Computed values

## ScAlN2 (space group P4/mmm), (110) face, film 8.5 angstroms in thickness
HSE06 hybrid DFT results
theoretical minimum direct energy gap: 2.551 eV

## InGaSb2 (space group P3m1), (11-20) surface, 8.9 Å film
DFT (PBE) results
theoretical minimum direct energy gap: 1.238 eV
measured: bulk Ga0.5In0.5Sb (alloy, F-43m): band gap 0.43 eV

## Si3GeSn2 (space group Imm2), (100) face, 4.1-Å-thick slab passivated with hydrogen
DFT (PBE) results
theoretical minimum direct energy gap: 1.534 eV

## In2BAlN4 (space group I-4)
r2SCAN meta-GGA results
theoretical minimum direct energy gap: 1.849 eV

## RbBr (space group Pm-3m)
HSE06@PBE results
theoretical minimum direct energy gap: 5.799 eV
measured: RbBr (rock salt, Fm-3m): band gap 7.2 eV (mostly low-temperature values)

## SnS2 (space group Fd-3m), (001) surface, 10.3 Å film
HSE06 hybrid DFT results
theoretical minimum direct energy gap: 1.760 eV
measured: bulk SnS2 (P-3m1): smallest direct gap 2.88 eV (optical measurement)

## thortveitite-type In2Si2O7, (110) face, film 15.4 angstroms in thickness
HSE06@PBE results
theoretical minimum direct energy gap: 4.625 eV

## Si3Ge2Sn (space group Imm2)
HSE06 hybrid DFT results
theoretical minimum direct energy gap: 0.844 eV

## Mo2S3Se (space group Pm), isolated sheet, 1 ML
DFT-LDA results
theoretical minimum direct energy gap: 1.632 eV

## Zn3S2Se (space group Imm2), (010) surface, 11.6 Å film
GLLB-SC results
theoretical minimum direct energy gap: 3.511 eV

## Mg2SSe (space group R-3m), (11-20) face, film 9.4 angstroms in thickness
RPBE results
theoretical minimum direct energy gap: 0.989 eV

## β-quartz-type BeF2, (10-11) face, film 10.0 angstroms in thickness
HSE06 hybrid DFT results
theoretical minimum direct energy gap: 8.443 eV

## InGaSSe (space group P63mc)
HSE06@PBE results
theoretical minimum direct energy gap: 1.624 eV

## In2AlAs3 (space group I-4m2), (100) surface, 10.5 Å film
r2SCAN meta-GGA results
theoretical minimum direct energy gap: 1.263 eV

## CaCd2P2 (space group P-3m1), (11-20) face, film 6.5 angstroms in thickness
PBE+D3(BJ) results
theoretical minimum direct energy gap: 0.398 eV
measured: bulk CaCd2P2 (P-3m1): band gap 1.58 eV (powder, photoluminescence)

## Ge2SSe (space group P21/m), sheet, 3 layers
PBE0@PBE results
theoretical minimum direct energy gap: 2.167 eV
measured: bulk Ge2SSe (alloy, Pnma): smallest direct gap 1.38 eV (polarised absorption and photoreflectance)

## Mg4ZnO5 (space group C2/m)
DFT (PBEsol) results
theoretical minimum direct energy gap: 3.892 eV

## BePdF6 (space group R-3), (11-20) face, film 12.0 angstroms in thickness
DFT-LDA results
remark: doubtful: the gap is so narrow that the bands may be crossed or inverted
theoretical minimum direct energy gap: 0.152 eV

## WSSe (space group P3m1)
MS2 results
theoretical minimum direct energy gap: 1.224 eV
measured: WSSe (alloy, P63/mmc): optical gap 1.77 eV (1 layer, micro-photoluminescence peak)

## Mg2CdZn2Te5 (space group Imm2)
DFT-LDA results
theoretical minimum direct energy gap: 1.321 eV

## rock-salt AgCl (space group Fm-3m), (110) surface, 15.4 Å film
HSE06@PBE results
theoretical minimum direct energy gap: 2.438 eV
measured: bulk AgCl (Fm-3m): smallest direct gap 5.15 eV

## rutile (TiO2), (100) face, film 4.6 angstroms in thickness
DFT (PBE) results
theoretical minimum direct energy gap: 3.140 eV
measured: bulk TiO2 (rutile, P42/mnm): smallest direct gap 3.2 eV

## Al3PAs2 (space group P3m1), (11-20) face, film 4.0 angstroms in thickness
DFT (PBE) results
theoretical minimum direct energy gap: 2.232 eV

## layered hexagonal AlN, (0001) face, film 14.6 angstroms in thickness
HSE06@PBE results
theoretical minimum direct energy gap: 4.372 eV
measured: AlN (F-43m): smallest direct gap 5.93 eV (film, spectroscopic ellipsometry)